Compound	Symmetry	Case	measured	Theory	Remark	Result
NiAs-type BaO	P6<sub>3</sub>/mmc	+1.2% uniaxial strain along [1-100]	-	PBEsol+D3(BJ)+SOC	-	V/N 19.4 Å³/atom
rock-salt HfN	Fm-3m	-	-	DFT (PBEsol)	-	electron-phonon coupling constant λ 0.713; mean free path of electrons at 300 K 6.060 nm
HfSeH<sub>2</sub>	R3m	-	-	DFT (PBEsol)	-	conduction-band effective mass 0.29 m0
Hg2Zn5S4Se3	R3m	-	-	Stillinger-Weber (force field)	-	bulk modulus K 75 GPa
FeTaF<sub>6</sub>	Fm-3m	+2% uniaxial strain along [001], other dimensions held	-	TM	-	average DOS within approximately ±0.2 eV of the Fermi level 0.585 states/eV per atom; degree of spin polarisation around E<sub>F</sub> -100 %; largest single-site spin moment (m<sub>max</sub>) 3.435 Bohr magnetons
La<sub>2</sub>Si<sub>2</sub>O<sub>7</sub>	C2/m	-	-	r²SCAN+D3(BJ)-ATM	-	formation energy per atom -3.45 eV atom⁻¹
GaAl<sub>3</sub>As<sub>3</sub>Bi	R3m	-	-	DD-PBE0	-	calculated E<sub>gap</sub> 0.70 eV
Ta<sub>3</sub>CuAl<sub>2</sub>	Pm	-	-	hybrid DFT (HSE06)	-	calculated E<sub>gap</sub> 0.00 eV
CsNbCl<sub>6</sub>	R-3	at 6 GPa	-	hybrid DFT (HSE06)	-	calculated minimum vertical band gap 3.385 eV
HfIn<sub>3</sub>N<sub>4</sub>	Pm-3m	-0.8% biaxial strain in the (110) plane	-	hybrid DFT (HSE06)	-	V/N 12.6 Å³/atom
RhCo<sub>5</sub>	P4/mmm	on the lattice of RhCu5	-	DFT (PBEsol)	-	average DOS within approximately ±0.2 eV of the Fermi level 1.287 states/eV per atom; degree of spin polarisation around E<sub>F</sub> -58.20 %; largest single-site spin moment (m<sub>max</sub>) 1.795 Bohr magnetons
B2 CoFe	-	-	volume 11.66 Å³/atom (diffraction)	DFT (PBEsol)	-	V/N 11.1 Å³/atom
Cu<sub>2</sub>ZnSiSe<sub>2</sub>Te<sub>2</sub>	Fmm2	+2% uniaxial strain along [001], other dimensions held	-	DFT (PBEsol)	-	energy difference ΔE with respect to the unstrained lattice 2.503 meV per atom; σ<sub>uniaxial</sub> (tensile > 0) 1.704 GPa
ordered InAs<sub>0.25</sub>Sb<sub>0.75</sub>	P3m1	-	-	LAK	-	average DOS within approximately ±0.2 eV of the Fermi level 0.024 states/eV per atom
YScSbAsO<sub>8</sub>	I-4m2	-	-	DFT (PBEsol)	-	static dielectric constant ε<sub>0</sub> 20.0
In<sub>2</sub>GaN<sub>3</sub>	P-3m1	-	-	GFN1-xTB (tight binding)	-	V/N 13.1 Å³/atom
PtNiCuAl<sub>3</sub>	P3m1	+2.4% uniaxial strain along [1-100]	-	DFT (PBEsol)	doubtful	energy difference ΔE with respect to the unstrained lattice 2.186 meV per atom
Sc3Zn2Cd	P4/mmm	on the lattice of Sc3Zn2In	-	DFT (PBEsol)	-	bulk resistivity × MFP, c direction 13.43 10⁻¹⁶ Ω m²
TlGeP	P3m1	-	-	r²SCAN+SOC	-	formation energy per atom 0.11 eV atom⁻¹
ordered Cd<sub>0.5</sub>Zn<sub>0.5</sub>PbSb<sub>2</sub>	I-4	-	-	HISS	-	calculated E<sub>gap</sub> 0.00 eV
Ti3NbN2	Imm2	-	-	DFT (PBEsol)	-	bulk resistivity at room temperature 56.2 μΩ·cm
TaZrCrMo3	R3m	on the lattice of HfZrCrMo3	-	hybrid DFT (HSE06)	-	minimum optical phonon frequency ω<sub>min</sub> at the Γ point (imaginary modes negative) 128.0 cm⁻¹
TiIrGeSi	P4mm	on the lattice of RuIrGeSi	-	hybrid DFT (HSE06)	-	calculated E<sub>gap</sub> 0.00 eV
Sc<sub>2</sub>O<sub>2</sub>S	P6<sub>3</sub>/mmc	-	volume 13.43 Å³/atom (diffraction)	DFT (r2SCAN)	-	V/N 13.6 Å³/atom